Simulation summary

MgCuIn (F-43m); LDA; electronic DOS in a window of about ±0.2 eV centered on the Fermi energy: 0.382 states/eV per atom; Fermi velocity averaged over the Fermi surface: 10.96 10⁵ m/s; G$_{VRH}$: 29.34 GPa; E$_{Hill}$: 77.55 GPa; elastic modulus C$_{11}$: 116.1 GPa; elastic modulus C$_{12}$: 50.57 GPa
AgZn$_3$InS$_5$ (P1); MACE-MPA-0 (machine-learned potential); volume per atom: 22.2 Å³/atom
Au$_2$Pt (Immm), in the unit cell of Rh$_2$Pt; r²SCAN; bulk resistivity at room temperature: 1.4 μΩ cm
KRbAl$_2$Si$_2$ (P4mm); HSE06; theoretical energy band gap: 0.00 eV
Hf$_2$ZnCu (P4/mmm); r²SCAN; ΔH$_f$: -0.14 eV/atom
ordered Sn$_{0.5}$Ge$_{0.2}$Si$_{0.3}$ (Imm2); WC (remark: doubtful: it includes the strain energy of another functional's geometry); ΔH$_f$: 0.12 eV/atom
cubic perovskite SrFeO3 (Pm-3m), +4.5% uniaxial strain along [001], other dimensions held; WC; magnetization M: 0.70 μB/atom; vs lab value: unstrained SrFeO3 (Pm-3m): saturation moment per atom 0.7 μB (in a saturating field, 4 K, pulsed-field magnetization along [111])
IrAgCu$_2$Al$_4$ (Cmm2); PET-OMat-S (machine-learned potential); ΔH$_f$: -0.32 eV/atom
Ni$_6$BiSb (Cmmm); vdW-DF3-opt2; volume per atom: 13.2 Å³/atom
In$_2$GeS (I-42d); WC (remark: doubtful: it includes the strain energy of another functional's geometry); ΔH$_f$: -0.21 eV/atom
Rh$_3$Sb (P6$_3$/mmc); PBEsol+DMFT; largest lasting magnetic moment of any d shell in the paramagnetic regime: 0.103 μ_B; instantaneous d-shell moment (maximum over sites): 1.232 μ_B; quasiparticle mass enhancement: 1.198
Ba$_3$Sc$_4$O$_9$ (R-3), (11-20) plane strained biaxially by +4.5%; rigid-ion Morse (force field); E$_{strain}$: 43.31 meV/atom; ⟨σ$_∥$⟩ (tension positive): 9.785 GPa